DFT-r2SCAN gives the (010) surface of SnGe5 (P21/m) (6.2 Å film, hydrogen-capped) an E_vac − E_CBM of 3.33 eV.

DFT-r2SCAN predicts that a neutral H interstitial in Sc4Pd2AgIn (R-3m) (32-atom cell, from the pure elements) has a defect formation energy of -0.20 eV.

BLYP gives silver-site mercury (Hg(Ag)) in AgCNS (Pnnm, #58) (sublattice concentration 1/8) (remark: doubtful: the moment doesn't fit the electron count, so bands are partly filled on this k-mesh) a total spin magnetic moment of the cell of 0.779 Bohr magnetons and a maximum local spin moment of 0.239 Bohr magnetons.

r2SCAN+rVV10 gives LaMnSbO6 (P312, #149) (remark: doubtful: it includes the strain energy of another functional's geometry) a formation energy of -2.54 eV atom⁻¹.

DFT-PBEsol predicts that molybdenum-site zinc (Zn(Mo)) in A15 trimolybdenum silicide (sublattice concentration 1/24) has an electronic density of states near the Fermi level (within about 0.4 eV) of 0.502 states/eV per atom.

PBEsol+DMFT predicts that lithium triniobate (P21/c, #14) has a max. long-lived d moment (PM state) of 0.050 Bohr magnetons and an instantaneous d-shell moment (maximum over sites) of 1.359 Bohr magnetons.

EAM (force field) gives the Ni-Al compound Ni8Al (I4/mmm, #139) a Hill-averaged shear modulus GH of 75.57 GPa, a Hill-averaged Young's modulus of 198.4 GPa, an elastic modulus C11 of 314.0 GPa, an elastic modulus C12 of 62.33 GPa, an elastic modulus C13 of 153.9 GPa and an elastic modulus C33 of 223.3 GPa.

DFT-r2SCAN gives the W-Ta-Nb-Pt compound W3TaNb2Pt6 (C2/m, #12) an electronic density of states near the Fermi level (within about 0.4 eV) of 0.629 states/eV per atom and a WNbPt2–WTaPt2 mixing energy (Cmmm endmembers as reference) of -0.685 meV/atom.

DFT-r2SCAN predicts that the (10-10) facet of Sc-Ru-Co-Sn compound Sc3RuCo2Sn3 (P-62m, #189) (d_slab = 19.2 Å) (remark: doubtful) has a work function of 4.06 eV.

PET-OMAD-S (machine-learned potential) gives Ru5GeSi4(110) (P4/mmm, #123) (d_slab = 4.1 Å) a surface energy γ of 1.81 J/m^2.

vdW-DF2 predicts that Pd16Al15Ga (Fm-3m) has an electronic density of states near the Fermi level (within about 0.4 eV) of 0.335 states/eV per atom.

PET-MAD-S 1.6 (machine-learned potential) predicts that neutral palladium on the bismuth site (Pd(Bi)) in palladium bismuth sulfide (Pd3Bi2S2) (I213, #199) (supercell size: 28 atoms, reference: pure elements) has a defect formation energy of 1.27 eV.

DD-RSH-CAM predicts that magnesium scandium indium sulfide (MgScInS4) (Imma, #74) has a calculated maximum bandgap in the neighbourhood of the Fermi energy of 2.189 eV and a calculated energy gap between occupied and unoccupied states of 2.189 eV.

PET-OMat-S (machine-learned potential) gives gallium-site lead (Pb(Ga)) in Ba-Zn-Ga compound BaZn3Ga4 (P4/mmm, #123) (sublattice concentration 1/16) an energy of substitution of 0.42 eV.

B3LYP gives chalcopyrite zinc tin diarsenide a calculated maximum bandgap in the neighbourhood of the Fermi energy of 1.081 eV and a calculated energy gap between occupied and unoccupied states of 1.081 eV. Measurements on it find a band gap of 0.59 eV (single crystal).

rev-vdW-DF2 predicts that Sb6SeS5 (P1) has a SbSe–SbS mixing energy (Imm2 endmembers as reference) of 3.467 meV/atom.

r2SCAN+D3(BJ) gives B substituting for Te (site 2 of 2) in mitrofanovite Pt3Te4 (R-3m) (1 in 16) an electronic density of states near the Fermi level (within about 0.4 eV) of 0.331 states/eV per atom.

DFT-r2SCAN gives the Nb-Ru-Fe compound NbRu2Fe (P4/mmm, #123) a bulk modulus of 234 GPa.

DFT-r2SCAN predicts that Cd4HgSTe4 (R3m, #160) has a formation energy of -0.51 eV atom⁻¹.

DFT-PBEsol predicts that the (100) surface of CrTiCN (P4mm) (10.3 Å film) has an electronic density of states near the Fermi level (within about 0.2 eV) of 0.550 states/eV per atom, a spin polarization around the Fermi energy of 16.89 % and a maximum local spin moment of 2.083 Bohr magnetons.

LAK predicts that neutral lead on the selenium site (Pb(Se)) in Pb7S2Se2Te3 (P-1, #2) (supercell size: 28 atoms, reference: pure elements) (remark: doubtful: it includes the strain energy of another functional's geometry) has a defect formation energy of 3.37 eV.

MACE-MPA-0 (machine-learned potential) predicts that Ge substituting for In (site 2 of 2) in IrIn8O8 (I4/mmm) (1 in 16) has an energy of substitution of 0.60 eV.

HISS predicts that antimony-site tin (Sn(Sb)) in Ti2PSb (P63/mmc, #194) (sublattice concentration 1/8) has an electronic density of states near the Fermi level (within about 0.4 eV) of 0.345 states/eV per atom.

SCAN0 gives a neutral vacant manganese site (Vac(Mn)) in barium manganese tungsten oxide (Ba3Mn2WO9) (P-3m1, #164) (supercell of 30 atoms) (remark: doubtful) a calculated maximum bandgap in the neighbourhood of the Fermi energy of 1.798 eV and a calculated energy gap between occupied and unoccupied states of 1.798 eV.

r2SCAN+SOC predicts that neutral ruthenium on the gallium site (Ru(Ga)) (5-fold site) in La-Ru-Ni-Ga compound LaRuNiGa2 (P4/nmm, #129) (supercell of 30 atoms) has an electronic density of states near the Fermi level (within about 0.4 eV) of 0.697 states/eV per atom.

r2SCAN+rVV10 predicts that a sheet of ThNI has an ionization potential of 6.25 eV.

r2SCAN+D3(BJ) gives the Ca-Au-Ag compound CaAu4Ag2 (I4/mmm, #139) an electronic density of states near the Fermi level (within about 0.4 eV) of 0.318 states/eV per atom.

DFT-PBEsol predicts that silicon-site iron (Fe(Si)) in CsCl-type cobalt monosilicide (sublattice concentration 1/16) has an electronic density of states near the Fermi level (within about 0.4 eV) of 0.752 states/eV per atom, a spin polarization around the Fermi energy of -44.57 %, a total spin magnetic moment of the cell of 12.3 Bohr magnetons and a maximum local spin moment of 2.732 Bohr magnetons.

rev-vdW-DF2 gives the (11-20) facet of magnesium copper selenide (MgCu2Se2) (R-3m, #166) (d_slab = 11.7 Å) an ionization potential of 5.06 eV.

HISS predicts that platinum-site palladium (Pd(Pt)) in L12 TiPt3 (sublattice concentration 1/24) has an electronic density of states near the Fermi level (within about 0.4 eV) of 0.291 states/eV per atom.

HSEsol predicts that an ultrathin sheet of InGeTe3 (R-3, #148) (1-layer) has a calculated minimum direct band gap of 1.587 eV.

DFT-HSE06 predicts that cobalt-site manganese (Mn(Co)) in Ta-Cr-Co compound Ta2CrCo3 (R-3m, #166) (sublattice concentration 1/12) has an energy of substitution of 1.16 eV.